Q: What does PBEsol give for CoNi3Al2 (P2/m) (remark: without LO-TO splitting)?
A: The top zone-centre optical mode is 356 cm-1.

Q: What does PBEsol give for NiAlGe (F-43m)?
A: The formation energy per atom is -0.45 eV atom⁻¹.

Task: estimate the MACE-MPA-0+D3(BJ) (machine-learned potential) result for alpha-diarsenic triselenide (remark: doubtful: it relaxed to a cell whose proportions differ from the given one's by over 8%).
Answer: mean atomic volume 25.6 A^3/atom
In the lab, As2Se3 (P21/c) shows a volume of 25.62 Å³/atom (diffraction).

Q: What does HSE06 give for thortveitite-type dimagnesium diphosphate?
A: The softest optical mode frequency at q = 0 (negative if unstable) is 74.89 cm-1.

Task: estimate the SevenNet-l3i5 (machine-learned potential) result for MgNbRuNi (F-43m, cubic) (remark: without LO-TO splitting).
Answer: top zone-centre optical mode 313 cm-1

Task: estimate the vdW-DF3-opt2 result for In2Al5As6Sb (R3m, rhombohedral) (remark: doubtful: it includes the strain energy of another functional's geometry).
Answer: formation energy per atom -0.37 eV atom⁻¹

Q: What does r²SCAN give for ordered Ba0.5Ca0.5AuZn (P-3m1, trigonal) (remark: without LO-TO splitting)?
A: The top zone-centre optical mode is 185 cm-1.

Q: What does HSE06 give for WCu3 (Pm-3m, cubic) (remark: doubtful)?
A: The mean atomic volume is 13.2 A^3/atom.